DFT results

Crystal & Symmetry & System & Method & Remark & Result & lab value \\
\hline
FrRb$_2$Ag$_3$Sb$_2$ & No. 166 & - & CAM-B3LYP & - & theoretical largest eigenvalue gap in the neighborhood of the Fermi level 4.247 eV; theoretical E$_{LUMO}$ − E$_{HOMO}$ 4.247 eV & - \\
sodium tetrabromogallate & No. 62 & neutral Ga$_\text{Na}$ defect, 24-atom simulation cell & HSE06 & - & theoretical largest eigenvalue gap in the neighborhood of the Fermi level 4.080 eV; theoretical E$_{LUMO}$ − E$_{HOMO}$ 4.080 eV & - \\
α-sodium monouranate & - & Sr$_\text{Na}$ defect, 1 of 8 replaced & DD-RSH-CAM & doubtful: the cells may be in different spin or electronic states, so their differences needn't come from the stated change & theoretical largest eigenvalue gap in the neighborhood of the Fermi level 3.292 eV; theoretical E$_{LUMO}$ − E$_{HOMO}$ 0.000 eV; largest on-site spin moment 0.297 Bohr magnetons & - \\
Lu2TaNbO8 & P2 & Sc substituting for Lu (site 2 of 2), 1 in 4 & HSE06 & - & theoretical largest eigenvalue gap in the neighborhood of the Fermi level 5.471 eV; theoretical E$_{LUMO}$ − E$_{HOMO}$ 5.471 eV & - \\
tungstic oxide & No. 57 & Nb$_\text{W}$ defect, 1 of 8 replaced & vdW-DF2 & - & theoretical largest eigenvalue gap in the neighborhood of the Fermi level 1.769 eV; theoretical E$_{LUMO}$ − E$_{HOMO}$ 0.000 eV & undoped WO3 (P21/c): band gap 2.8 eV (approximate) \\
BZO & No. 140 & Na$_\text{Ba}$ defect, doped with 25% sodium & BLYP & - & theoretical largest eigenvalue gap in the neighborhood of the Fermi level 3.553 eV; theoretical E$_{LUMO}$ − E$_{HOMO}$ 0.000 eV & undoped BaZrO3 (Pm-3m): band gap 4.97 eV (powder, 295 K, diffuse reflectance) \\
La3CuGeS7 & P63 & Bi substituting for S (site 2 of 3), 1 in 14 & r2SCAN+D3(BJ)-ATM & - & theoretical largest eigenvalue gap in the neighborhood of the Fermi level 0.841 eV; theoretical E$_{LUMO}$ − E$_{HOMO}$ 0.040 eV & undoped La3CuGeS7 (hexagonal, P63): band gap 2.57 eV (approximate value) \\
In2Al4P5Sb & P3m1 & - & SCAN+rVV10 & - & theoretical largest eigenvalue gap in the neighborhood of the Fermi level 0.601 eV; theoretical E$_{LUMO}$ − E$_{HOMO}$ 0.601 eV & - \\